Calculated properties

Mn3 O4 (#141) / r2SCAN / volume: 11 Å³/atom [experimental value: volume 11.25 Å³/atom (295 K, diffraction)]
Co1 Ge1 Na2 O4 (#31) / r2SCAN+U / free path beyond which half of the heat is carried at 300 K by the Boltzmann equation in r2SCAN+U: 47.0 nm / share of the heat-carrying phonons' scattering that is by four-phonon collisions at 300 K by the Boltzmann equation in r2SCAN+U: 8.1 % / rise in the lattice thermal conductivity in r2SCAN+U at 300 K with one isotope of each element: 0.72 %
Ba1 Lu2 O4 (#62) / r2SCAN / lattice thermal conductivity along a at 300 K by the Boltzmann equation in r2SCAN: 5.32 W/(m K) / lattice thermal conductivity along b at 300 K by the Boltzmann equation in r2SCAN: 10.96 W/(m K) / lattice thermal conductivity along c at 300 K by the Boltzmann equation in r2SCAN: 4.69 W/(m K) / free path beyond which half of the heat is carried at 300 K by the Boltzmann equation in r2SCAN: 40.5 nm / mean lattice thermal conductivity with one isotope of each element at 300 K by the Boltzmann equation in r2SCAN: 7.01 W/(m K) / share of the heat-carrying phonons' scattering that is by four-phonon collisions at 300 K by the Boltzmann equation in r2SCAN: 4.5 %
Cr4 Mn1 Pd1 S8 (#216), temperature: 300 / Boltzmann equation in r2SCAN (remark: without scattering by electrons or spins; metallic, and in good metals electrons carry most of the heat; the lattice part leaves out scattering by electrons, so may be too high) / mean lattice thermal conductivity in r2SCAN at 300 K: 3.34 W/(m K) / lattice thermal conductivity in its worst direction at 300 K by the Boltzmann equation in r2SCAN: 3.34 W/(m K) / ratio of the best direction's lattice thermal conductivity to the worst's at 300 K by the Boltzmann equation in r2SCAN: 1.00
alpha-BaCu2Se2 / r2SCAN / magnetic moment: 0.0 μB/atom
Cs1 Cu3 Er2 S5 (#63) / HSEsol / volume: 20 Å³/atom [experimental value: volume 21.11 Å³/atom (diffraction)]
Zn(OH)2 (P212121) / r2SCAN / density: 3.15 g/cm³ / energy above competing phases: -1 meV/atom / cohesive energy: 3.63 eV/atom [experimental value: density 3.03 g/cm³]
chalcopyrite CuGaS2 / DD-RSH-CAM with spin-orbit coupling / calculated band gap: 2.8 eV [experimental value: band gap 2.4 eV (chalcopyrite, 300 K)]